Simulation summary

compound & space group & functional & cell volume per atom [Å3/atom] & experiment \\
\hline
scheelite-type barium tungsten oxide & - & LDA & 15.8 & - \\
Ba2LaO3F & P4/nmm & HSE06 & 20.7 & - \\
Ti$_{2}$Ta$_{2}$Mo & No. 2 & PBEsol & 16.6 & - \\
cubic Laves phase NbCo$_{2}$ & - & r²SCAN & 12.4 & volume 12.95 Å³/atom (diffraction) \\
GeSn4C & Cm & PBEsol & 25.4 & - \\
BaCuSn$_{3}$ & No. 107 & PBEsol & 26.0 & - \\
BaMoO$_{4}$ (barium molybdate(VI)) & No. 141 & PET-OMAD-S (machine-learned potential) & 18.9 & BaMoO4 (I41/a): volume 16.67 Å³/atom (298 K, diffraction) \\
LaPdNiZn & No. 160 & r²SCAN & 19.3 & - \\